Bulk modulus: calculated and measured

### A15 Nb3Ga
| source | value | notes |
|---|---|---|
| r²SCAN | 172 GPa | calculated |
| GGA-PBEsol | 178.2 GPa | calculated |
| GGA-PBE | 164 GPa | calculated |
| measured | 198 GPa | powder |

### C15 HfCo2 (Fd-3m)
| source | value | notes |
|---|---|---|
| GGA-PBEsol | 192.3 GPa | calculated |
| PET-OMat-S (machine-learned potential) | 169.1 GPa | calculated |
| r²SCAN | 184 GPa | calculated |
| measured | 167 GPa | - |

### hexagonal BaTiS3 (P63/mmc)
| source | value | notes |
|---|---|---|
| r²SCAN | 49 GPa | calculated |
| measured | 55.4 GPa | powder, synchrotron XRD in a diamond anvil cell |

### clinopyroxene NaScGe2O6
| source | value | notes |
|---|---|---|
| r²SCAN | 82 GPa | calculated |
| measured | 79 GPa | single crystal, single-crystal X-ray diffraction in a diamond-anvil cell |

### chalcopyrite CuAlS2
| source | value | notes |
|---|---|---|
| BEEF-vdW | 74.9 GPa | calculated |
| PBE0 | 81.8 GPa | calculated |
| r2SCAN0 | 85.3 GPa | calculated |
| RPBE | 71.3 GPa | calculated |
| HSE | 80.9 GPa | calculated |
| GGA-PBEsol | 90.75 GPa | calculated |
| DFT-LDA | 98.6 GPa | calculated |
| GGA-PBE | 80 GPa | calculated |
| measured | 99 GPa | chalcopyrite |

### CaSi2B2O8 (Pnma)
| source | value | notes |
|---|---|---|
| r²SCAN | 111 GPa | calculated |
| measured | 113.6 GPa | danburite, single crystal, isothermal, K' fixed at 4, single-crystal X-ray diffraction |

### chalcopyrite CdGeAs2
| source | value | notes |
|---|---|---|
| vdW-DF2 | 40.4 GPa | calculated |
| GGA-PBEsol | 60.82 GPa | calculated |
| r2SCAN0 | 67.7 GPa | calculated |
| vdW-DF-cx | 58.9 GPa | calculated |
| PBE0 | 62.9 GPa | calculated |
| r²SCAN | 61.3 GPa | calculated |
| HSE | 61.6 GPa | calculated |
| DFT-LDA | 64.88 GPa | calculated |
| measured | 70 GPa | - |
| measured | 69.7 GPa | - |

### TlBF4 (Pnma)
| source | value | notes |
|---|---|---|
| r2SCAN+rVV10 | 26 GPa | calculated |
| r²SCAN | 22 GPa | calculated |
| measured | 16.8 GPa | - |

### α-Ga2O3 (R-3c)
| source | value | notes |
|---|---|---|
| r²SCAN | 235 GPa | calculated |
| SevenNet-0 (machine-learned potential) | 202.2 GPa | calculated |
| GGA-PBEsol | 218.8 GPa | calculated |
| PET-MAD-S 1.6 (machine-learned potential) | 222 GPa | calculated |
| GGA-PBE | 199.6 GPa | calculated |
| PET-OMAD-S (machine-learned potential) | 211.3 GPa | calculated |
| HSE | 236 GPa | calculated |
| the RPA on the bulk modulus (on r2SCAN's orbitals) | 234.1 GPa | calculated |
| measured | 220 GPa | powder, synchrotron X-ray diffraction in a diamond-anvil cell |

### zircon LuVO4
| source | value | notes |
|---|---|---|
| r2SCAN+D4 | 153 GPa | calculated |
| r²SCAN | 151 GPa | calculated |
| r2SCAN+rVV10 | 156 GPa | calculated |
| r2SCAN+U | 151 GPa | calculated |
| GGA-PBEsol | 147.2 GPa | calculated |
| HSE | 146.1 GPa | calculated |
| PET-OMAD-S (machine-learned potential) | 111.4 GPa | calculated |
| PET-MAD-S 1.6+D3(BJ) (machine-learned potential) | 141.1 GPa | calculated |
| measured | 147 GPa | powder, high-pressure X-ray diffraction in methanol-ethanol |

### NaGaSi2O6 (C2/c)
| source | value | notes |
|---|---|---|
| r²SCAN | 129 GPa | calculated |
| AFQMC on the volume (with the RPA's size correction) | 123.2 GPa | calculated |
| HSE | 125.4 GPa | calculated |
| measured | 122 GPa | clinopyroxene, 300 K |

### rock-salt EuTe (Fm-3m)
| source | value | notes |
|---|---|---|
| DFT-LDA | 43.9 GPa | calculated |
| GGA-PBE | 33.6 GPa | calculated |
| optB86b-vdW | 37.8 GPa | calculated |
| PBE0 | 34.8 GPa | calculated |
| vdW-DF-cx | 38.6 GPa | calculated |
| GGA-PBEsol | 38.9 GPa | calculated |
| revPBE | 29.5 GPa | calculated |
| HSE | 34.5 GPa | calculated |
| measured | 40 GPa | 298 K |
| measured | 35.7 GPa | 77.6 K |

### CaSiO3 (C2/c)
| source | value | notes |
|---|---|---|
| r²SCAN | 80 GPa | calculated |
| measured | 86 GPa | single crystal, single-crystal X-ray diffraction in a diamond-anvil cell to 9.94 GPa |

### zinc-blende CuBr
| source | value | notes |
|---|---|---|
| r²SCAN | 49.8 GPa | calculated |
| PET-OMAD-S (machine-learned potential) | 54.31 GPa | calculated |
| HSE | 41.3 GPa | calculated |
| vdW-DF3-opt2 | 49.1 GPa | calculated |
| GGA-PBEsol | 54.77 GPa | calculated |
| revPBE | 35.9 GPa | calculated |
| GGA-PBE | 42.93 GPa | calculated |
| DFT-LDA | 64.2 GPa | calculated |
| measured | 36.6 GPa | powder, high-pressure neutron diffraction |
| measured | 39 GPa | zincblende |
| measured | 38.7 GPa | - |

### zinc-blende BeSe
| source | value | notes |
|---|---|---|
| DFT-LDA | 83.8 GPa | calculated |
| GFN1-xTB (tight binding) | 87.8 GPa | calculated |
| GGA-PBEsol | 79.51 GPa | calculated |
| r²SCAN | 80 GPa | calculated |
| MACE-MPA-0 (machine-learned potential) | 85.94 GPa | calculated |
| PET-MAD-S 1.6 (machine-learned potential) | 76.72 GPa | calculated |
| HSE | 80 GPa | calculated |
| GGA-PBE | 75.69 GPa | calculated |
| measured | 92.2 GPa | - |
| measured | 92 GPa | zincblende |

### BaTe2O6 (Cmcm)
| source | value | notes |
|---|---|---|
| r²SCAN | 87 GPa | calculated |
| r2SCAN+rVV10 | 93 GPa | calculated |
| r2SCAN+U | 87 GPa | calculated |
| measured | 88 GPa | synchrotron X-ray diffraction in a diamond-anvil cell |